Computed values

Compound & Space group & Functional & Cell volume per atom [Å³ per atom] & measured \\
\hline
B1 strontium sulfide & - & r²SCANh & 28 & volume = 27.14 Å³/atom (diffraction) \\
olivine magnesium orthosilicate & - & HSEsol & 10 & volume = 10.36 Å³/atom (295 K, diffraction) \\
CaZn2N2 & P-3m1 & rev-vdW-DF2 & 12 & - \\
cadmium antimonide & No. 61 & MS2 & 28 & volume = 28.46 Å³/atom (diffraction) \\
tetragonal barium peroxide & No. 139 & DFT (PBEsol) & 16 & volume = 16.33 Å³/atom (diffraction) \\
orthorhombic germanium selenide & - & LAK & 28 & volume = 22.57 Å³/atom (diffraction) \\
LuMnO3 & P63cm & HSEsol & 12 & volume = 11.96 Å³/atom (293 K, diffraction) \\
Mg3Al2Si3O12 & No. 230 & r²SCANh & 9 & volume = 9.40 Å³/atom (diffraction) \\
chromium germanide (Cr5Ge3) & No. 140 & r2SCAN meta-GGA & 15 & - \\
LaNi12B6 & Cmc21 & r²SCAN0 & 10 & volume = 10.37 Å³/atom (diffraction) \\
K3Ta2AsS11 & Cc & optB86b-vdW & 24 & volume = 24.22 Å³/atom (100 K, diffraction) \\
TmPO4 & I41/amd & revPBE & 12 & volume = 11.62 Å³/atom (diffraction) \\
gallium tin sulfide (Ga4SnS7) & No. 7 & r²SCAN0 & 23 & volume = 22.91 Å³/atom (293 K, diffraction) \\
pyrite-type zinc disulfide & - & revTPSS & 17 & - \\
CaFe4Sb12 & Im-3 & r2SCAN meta-GGA & 23 & - \\
ytterbium dialuminide & No. 227 & r2SCAN meta-GGA & 20 & - \\
empressite (AgTe) & - & vdW-DF-cx & 25 & volume = 25.74 Å³/atom (diffraction) \\
galena (lead sulfide) & No. 225 & OFR2 & 26 & volume = 26.06 Å³/atom (250 K, diffraction) \\
natalyite (NaVSi2O6) & - & DFT (PBE) & 11 & volume = 10.70 Å³/atom (diffraction) \\
Ca5(BO3)3F & No. 8 & MS2 & 13 & volume = 12.59 Å³/atom (diffraction) \\
Zn3P2S8 & No. 118 & r2SCAN meta-GGA & 21 & volume = 21.31 Å³/atom (diffraction) \\
hexagonal YAlO3 & P63/mmc & SCAN & 12 & volume = 12.34 Å³/atom (diffraction) \\
alpha-vanadium pentoxide & - & r²SCAN+D4 & 12 & volume = 12.80 Å³/atom (292 K, diffraction) \\
zincblende gallium antimonide & - & HSE06 hybrid DFT & 29 & - \\
antifluorite rubidium oxide & - & r²SCAN+rVV10 & 25 & volume = 25.52 Å³/atom (diffraction) \\
manganese bismuth telluride & No. 166 & r²SCANh & 33 & volume = 31.69 Å³/atom (diffraction) \\
orthorhombic alpha-copper(I) thiocyanate & - & r²SCAN+D4 & 16 & volume = 16.53 Å³/atom (diffraction) \\
NaYTe4O10 & No. 133 & LAK & 17 & volume = 16.82 Å³/atom (298 K, diffraction) \\
monoclinic copper(II) fluoride & - & optB88-vdW & 12 & volume = 11.57 Å³/atom (diffraction) \\
PbSiO3 & P2/c & DFT (PBEsol) & 15 & volume = 14.93 Å³/atom (diffraction) \\
L21 Pd2ZrSn & - & r²SCAN0 & 18 & - \\
Fe2P-type Pt2Ge & No. 189 & PET-OMATPES (a learned potential that was trained on r²SCAN), at its own relaxed structure and not DFT's & 16 & - \\